Calculated properties

Q: What does DFT-PBEsol give for hcp Ru in P63/mmc?
A: The average volume per atom is 13 Å³ per atom.
Measurements on Ru (P63/mmc) find a volume of 13.55 Å³/atom (diffraction).

Task: estimate the DFT-PBEsol result for CoHfInPd in P4/nmm.
Answer: a-axis lattice constant 4.371 angstrom, unit-cell parameter c 6.642 angstrom, crystal density 12.01 g cm⁻³, avg. NN distance rNN 2.703 angstrom and mean interatomic distance between hafnium and its 13 nearest neighbouring atoms 2.879 angstrom